Computed values

Fr2AgYBr2Cl4 in I4/mmm by HSE06 => calculated bandgap energy 4.89 eV
ZnTe in P63/mmc by HSE12s => calculated bandgap energy 0.00 eV; vs measured: ZnTe (F-43m): band gap 2.26 eV
LiGdPtGe2 in I-4m2 by HSE06 => calculated bandgap energy 0.00 eV
cesium hexachloroniobate(V) in R-3, rhombohedral, at p = 8 GPa by GAM => calculated bandgap energy 2.07 eV
Cs2CuAuBr6 in I4/mmm, tetragonal, constrained to the Cs2CuAuI6 lattice by PBE0 => calculated bandgap energy 2.54 eV
PdNi2InSb in P3m1 by r2SCAN+rVV10 => calculated bandgap energy 0.00 eV
double perovskite NaLa2TaO6, ε_[100] = +1%, uniaxial by HISS => calculated bandgap energy 6.50 eV
V2MoZn in P4/nmm, tetragonal by r2SCAN+D3(BJ) => calculated bandgap energy 0.00 eV
In4N2PAs in I-4, tetragonal by PBE0 => calculated bandgap energy 0.89 eV
MgHgZnTe3 in Pmm2, orthorhombic by M06-SX => calculated bandgap energy 1.61 eV
ZnAlPS in R3m by LAK => calculated bandgap energy 2.98 eV
LaTiTaO6 in P-31c, trigonal, +1% equibiaxial strain in (0001) by LDA => calculated bandgap energy 3.44 eV
In4GaP4As in I-4m2, tetragonal, at p = 1 GPa by r²SCAN => calculated bandgap energy 0.96 eV
PbAl2ZrO6 in P-3m1 by B1WC => calculated bandgap energy 1.90 eV
As2OSeS in P1, triclinic, -0.8% equibiaxial strain in (010) by TASK => calculated bandgap energy 1.38 eV
SrAg2Se2 in P-3m1, trigonal by HSE12s => calculated bandgap energy 1.61 eV